formula & space group & case & theory & remark & result & measured \\
\hline
FeGe2 & I4/mcm & Ni substituting for Fe, 1 in 8 & r²SCAN+rVV10 & - & average DOS within approximately ±0.4 eV of the Fermi level 0.422 states/eV per atom; spin polarisation of the electronic states near the Fermi level -10.47 %; total magnetization of the cell 9.987 Bohr magnetons; highest spin moment of any atom 2.065 Bohr magnetons & - \\
Ga2Te5 (gallium telluride) & I4/m & Cu_Te (4-fold site), sublattice concentration 1/20 & r²SCAN+rVV10 & - & calculated occupied-unoccupied gap 0.041 eV & - \\
Zn5Se2Te3 & Imm2 & - & r2SCAN meta-GGA & - & hole conductivity effective mass (directional harmonic mean) 0.384 m₀ & - \\
cubic BAs & F-43m & Au_B, sublattice concentration 1/27 & r²SCAN+rVV10 & - & calculated width of the largest electronic gap close to EF 0.408 eV; calculated occupied-unoccupied gap 0.000 eV & undoped BAs (zincblende, F-43m): band gap 1.83 eV (single crystal, UV-Vis transmission) \\
Mg3Sc3Pd2Au intermetallic & P-62m & - & r2SCAN meta-GGA & - & cell parameter a 7.187 angstrom; c-axis length 3.927 angstrom; calculated density 5.839 g/cm³; mean NN distance 2.776 angstrom; shortest interatomic contact 2.694 angstrom & - \\
Nb4Ru5Co & C2/m & - & r2SCAN meta-GGA & - & ΔEf -0.23 eV/atom & - \\
Rb2HOCl & P2_1/m & - & TASK & - & electron effective mass m* 0.49 m₀ & - \\
Mg5La6Ag intermetallic & Cmmm & (100) face, 8.2 Å thick film & r2SCAN meta-GGA & - & calculated bandgap energy 0.00 eV & - \\
YHf2N3 (yttrium hafnium nitride) & - & (11-20) thin film, film thickness ~10 Å, plane indexed on the ordered lattice, La replacing the outermost Y atoms & DFT (PBEsol) & - & calculated bandgap energy 0.00 eV & - \\
Nb2AuC (niobium gold carbide) & R3m & (11-20) face, 7.8 Å thick film & DFT (PBEsol) & - & average DOS within approximately ±0.2 eV of the Fermi level 0.722 states/eV per atom & - \\
MnFeAl2 intermetallic & - & (110) thin film, approximately 8 Å thick & vdW-DF-C09 & - & calculated bandgap energy 0.00 eV & - \\
In5AlP4As2 & Pm & Se_P (site 3 of 4), sublattice concentration 1/16 & HSE06 hybrid DFT & - & calculated width of the largest electronic gap close to EF 1.134 eV; calculated occupied-unoccupied gap 0.000 eV & - \\
RuCuAl2 intermetallic & Fm-3m & (110) face, 10.5 Å thick film & r2SCAN meta-GGA & - & calculated bandgap energy 0.00 eV & - \\
Pb4SnSe5 & R-3m & - & r2SCAN meta-GGA & - & cell parameter a 4.345 angstrom; c-axis length 53.27 angstrom & - \\
Fe3Ir8 intermetallic & - & (100) thin film, ~8 Å slab cut parallel to {510} of the cubic parent structure, with Pt occupying the outermost Ir sites & r2SCAN meta-GGA & - & calculated bandgap energy 0.00 eV & - \\
Ti4MoC4 & I4/m & (001) surface, 6.5 Å film & r²SCAN+SOC & - & E_vac − EF 4.08 eV & - \\
K2Cr3O10 & P21/c & neutral O vacancy (site 4 of 10), 60-atom cell & AM05+SOC & - & total magnetization of the cell 1.999 Bohr magnetons; highest spin moment of any atom 0.919 Bohr magnetons; highest atom-resolved orbital moment mL in absolute value 0.031 Bohr magnetons & - \\
Cu2HgSnSe2Te2 & C2 & - & r²SCAN-L & doubtful: it includes the strain energy of another functional's geometry & ΔEf -0.22 eV/atom & - \\
Sc5CuSe2S6 & R3m & - & r2SCAN meta-GGA & - & calculated bandgap energy 1.25 eV & - \\
FeSi2 & Cmce & Zr substituting for Fe (site 2 of 2), 1 in 16 & HSE06 hybrid DFT & - & cell parameter a 9.943 angstrom; b 7.720 angstrom; c-axis length 7.734 angstrom; avg. dopant–NN distance (8 neighbors) 2.616 angstrom; atomic volume change ΔΩ/Ω0 2.675 % & - \\
CaAg3Ga3 & P21/m & - & r2SCAN meta-GGA & - & average DOS within approximately ±0.4 eV of the Fermi level 0.350 states/eV per atom & - \\
SrMn2F6 (strontium manganese fluoride) & C2/m & (010) face, 8.1 Å thick film & r2SCAN meta-GGA & not the ground state & EA 2.00 eV & - \\
Ca8As5P & I-4 & Ge substituting for As (site 1 of 2), 1 in 10 & DFT-LDA & doubtful: it includes the strain energy of another functional's geometry & ΔE_sub 1.56 eV & - \\
CaPtZn3 intermetallic & - & (110) thin film, ~10 Å slab cut parallel to the {112} planes of the tetragonal parent structure & HSE06 hybrid DFT & - & E_vac − EF 3.96 eV & - \\
ScCr6Ge6 & P6/mmm & (10-11) surface, 7.6 Å film & SevenNet-l3i5 (machine-learned potential) & - & surface energy σ 1.61 J/m^2 & - \\
WPt3Ni intermetallic & - & (010) thin film, film thickness ~14 Å, plane indexed on the ordered lattice, Ir replacing the outermost Pt atoms & HSE06 hybrid DFT & - & calculated bandgap energy 0.00 eV & - \\
TiSiO4 & P-421m & (001) surface, 11.4 Å film & HSE06 hybrid DFT & - & EA 2.65 eV & - \\
Zn3In2Se6 (zinc indium selenide) & R3 & - & BEEF-vdW & - & calculated bandgap energy 0.87 eV & - \\
Pd8Al & - & (001) film, about 8 Å thick, with In for the outermost Al & r2SCAN meta-GGA & - & E_vac − EF 4.98 eV & - \\
KMnCl3 (potassium manganese chloride) & P-1 & Cr_Mn, sublattice concentration 1/6 & DD-RSH-CAM & - & calculated width of the largest electronic gap close to EF 7.972 eV; calculated occupied-unoccupied gap 7.972 eV; total magnetization of the cell 1 Bohr magnetons; highest spin moment of any atom 4.594 Bohr magnetons & - \\
ScAs & P63/mmc & Mg substituting for Sc, 1 in 16 & r2SCAN meta-GGA & - & ΔE_sub 2.21 eV & - \\
double perovskite MgLa2ZrO6 & - & Sc_Zr, sublattice concentration 1/4 & r²SCAN+D3(BJ)-ATM & - & total magnetization of the cell 0.983 Bohr magnetons; highest spin moment of any atom 0.092 Bohr magnetons & - \\